DFT results

Calculations on zinc-blende BeS with PET-OMat-S (machine-learned potential) (remark: without LO-TO splitting) yield a highest optical phonon frequency at Γ of 556 1/cm. Calculations on Bi2O2Se in I4/mmm, no. 139 (under 2.5 GPa) with r2SCAN (remark: without LO-TO splitting) yield a highest optical phonon frequency at Γ of 449 1/cm. Calculations on Pt2MoS6 in C2/m, no. 12 with rVV10 (remark: without LO-TO splitting) yield a highest optical phonon frequency at Γ of 324 1/cm. Calculations on V5Pt3 in P-4m2 with PBEsol (remark: without LO-TO splitting) yield a highest optical phonon frequency at Γ of 312 1/cm. Calculations on C2HgN2 in I-42d, no. 122 (under 0.5 GPa) with rVV10 (remark: without LO-TO splitting) yield a highest optical phonon frequency at Γ of 2193 1/cm. As measured, C2HgN2 (I-42d) at ambient pressure has a highest zone-centre phonon of 2194 cm⁻¹ (infrared spectroscopy). Calculations on AuZrGe2 in P4/mmm, no. 123 with PBEsol (remark: without LO-TO splitting) yield a highest optical phonon frequency at Γ of 214 1/cm. With HSE06, we obtain for MoWNb2 in C2/m, no. 12 (remark: without LO-TO splitting) a highest optical phonon frequency at Γ of 263 1/cm. With SevenNet-0 (machine-learned potential), we obtain for Pd2Ta3 in I4/mmm, no. 139 (-2% (001) biaxial strain) (remark: without LO-TO splitting) a highest optical phonon frequency at Γ of 181 1/cm.